At the HSE06@PBE level, HfZr2MoO8 (#115) shows a magnetic moment of 0.2 μB/atom.
According to MACE-MPA-0 (machine-learned potential), InAlSb2 (P-4m2) has a volume of 33 Å³/atom.
At the MACE-MPA-0 (machine-learned potential) level, Fe5Co3Pt2 (P4/mmm) (remark: without LO-TO splitting) shows a highest zone-center phonon of 256 cm-1.
At the PBE+D3(BJ) level, MgSnO2 (#129) shows a formation energy of -1.9 eV/atom.
According to PET-OMat-S (machine-learned potential), RuCo2NiSi8 (Pmmm) (+1.5% biaxial strain in the (001) plane, other dimensions held) has an energy relative to the unstrained cell of 6.414 meV/atom and a mean in-plane stress, positive in tension of 4.913 GPa.
In experiments on MnPtSb (F-43m), the net moment is 1.37 μB/atom (at 2 K, by SQUID magnetometry, on a single crystal). At the DFT (r2SCAN) level, C1b MnPtSb shows a magnetic moment of 1.4 μB/atom.
At the DFT-PBE level, Pb3ZrTi2O9 (#35) ([010] axis strained uniaxially by +1.2%) shows a lattice constant a of 5.592 Å, a lattice constant b of 16.92 Å, a lattice constant c of 4.489 Å, a density of 7.446 g/cm³, a mean distance to the nearest neighbour of 2.023 Å and a shortest distance from O to its first shell of neighbours of 1.745 Å.
According to PBE+D3(BJ), Ga2S2Se (#164) (under 0.5 GPa pressure) (remark: doubtful) has a mean distance to the nearest neighbour of 2.330 Å and a shortest distance from Ga to its first shell of neighbours of 2.312 Å.
According to DFT (LDA), ordered Cd2PbS1.5Se1.5 (#156) (remark: doubtful) has an electron effective mass of 0.26 m_e.
At the hybrid DFT (HSE06) level, ScBi2FeO6 (R3) (+1.5% biaxial strain in the (0001) plane) (remark: not the ground state) shows a calculated band gap of 3.5 eV.
According to DFT-PBE, ordered Ga0.5Al0.5Sb (#8) (remark: doubtful: the gap is so narrow that the bands may be inverted) has a hole mass (harmonic mean over directions) of 0.080 m_e.
At the mBJ level, Ba2SrTi3O9 (#65) shows a calculated smallest direct gap of 2.878 eV.
According to WC, ordered Sc0.8In0.2N (#166) (-2% equibiaxial strain in (0001)) (remark: doubtful: the gap is so narrow that the bands may be inverted) has an electron effective mass of 0.34 m_e.
Measurements on SnSeS (alloy, P-3m1) find a band gap of 1.59 eV (nanostructure, diffuse reflectance). According to HSE06@PBE, SnSeS (#156) has a calculated band gap of 1.4 eV.
According to SevenNet-0 (machine-learned potential), YAl2Si2 (#164) has a lowest optical phonon at the zone centre (negative if imaginary) of 110.9 cm⁻¹.
At the revPBE level, InNaO (#123) shows a formation energy of -0.9 eV/atom.
At the MACE-MPA-0 (machine-learned potential) level, Co2PdFe (#11) shows a bulk modulus of 160 GPa.
At the DFT-PBEsol level, Mg3Al2O6 (#160) (+0.8% equibiaxial strain in (0001)) shows a lattice constant a of 3.174 Å, a lattice constant c of 40.19 Å, a density of 3.167 g/cm³, a mean distance to the nearest neighbour of 1.926 Å, a shortest distance from O to its first shell of neighbours of 1.832 Å and a longest distance from O to its first shell of neighbours of 2.046 Å.
At the DFT-PBEsol level, TiNbN2 (P4/mmm) (-1% uniaxial strain along [110]) shows a density of states within about 0.2 eV of the Fermi level of 0.443 states/eV per atom and a mean Fermi velocity of 8.202 10⁵ m/s.
At the DFT-PBEsol level, RhCo4 (R-3m) (+1% uniaxial strain along [0001]) shows a density of states within about 0.2 eV of the Fermi level of 1.277 states/eV per atom, a spin polarisation near the Fermi level of -42.45 %, a largest spin moment on one atom of 1.723 μB, an energy relative to the unstrained cell of 1.218 meV/atom and a uniaxial stress, positive in tension of 3.838 GPa.
According to revPBE, W3MoO12 (R-3) has a calculated smallest direct gap of 0.483 eV.
At the PET-OMAD-S (machine-learned potential) level, Ti3WSi4 (#47) shows a lowest optical phonon at the zone centre (negative if imaginary) of -63.45 cm⁻¹.
At the DFT-PBEsol level, ordered Sn0.5Ge1.5SiN4 (#6) (-1.6% equibiaxial strain in (001)) shows a lattice constant a of 7.817 Å, a lattice constant b of 3.028 Å, a lattice constant c of 8.100 Å, a density of 4.981 g/cm³, a mean distance to the nearest neighbour of 1.797 Å and a shortest distance from Si to its first shell of neighbours of 1.738 Å.
According to WC, CuMnSb (#119) (remark: doubtful: it includes the strain energy of another functional's geometry) has a formation energy of 0.1 eV/atom.
In the lab, Si0.5Ge0.5 (diamond-type random alloy, Fd-3m) shows a highest zone-centre phonon of 490 cm⁻¹ (film, 300 K, Raman scattering). According to MACE-MPA-0 (machine-learned potential), ordered Si0.5Ge0.5 (#51) (-1.2% equibiaxial strain in (100)) (remark: without LO-TO splitting) has a highest zone-center phonon of 424 cm-1.
At the DFT (LDA) level, a 2D slab of ordered W0.5Mo0.5S2 (both in-plane lattice constants changed by +1%) shows a calculated band gap of 1.5 eV.
According to DFT-PBE, HfTa2C3 (#164) (-3.6% equibiaxial strain in (0001)) has a calculated band gap of 0.0 eV.
Measurements on Fe3S4 (R-3m) find a volume of 17.13 Å³/atom (diffraction). At the DFT-PBEsol level, Fe3S4 (#227) shows a volume of 14 Å³/atom.
According to r2SCAN+SOC, Li3Cd (Fm-3m) has a volume of 18 Å³/atom.
At the rev-vdW-DF2 level, Nb3MoSe8 (Pmm2) (+3% biaxial strain in the (010) plane) shows a mean in-plane stress, positive in tension of 4.915 GPa.
At the DFT-PBEsol level, Ba2Si (#225) (-1.5% equibiaxial strain in (001)) shows a volume of 39 Å³/atom.
In the lab, unstrained HfO2 (monoclinic, P21/c) shows a smallest direct gap of 5.61 eV (powder, 300 K, diffuse reflectance). At the PBE0@PBE level, o-HfO2 (#29) (+2% equibiaxial strain in (001)) shows a calculated smallest direct gap of 7.305 eV.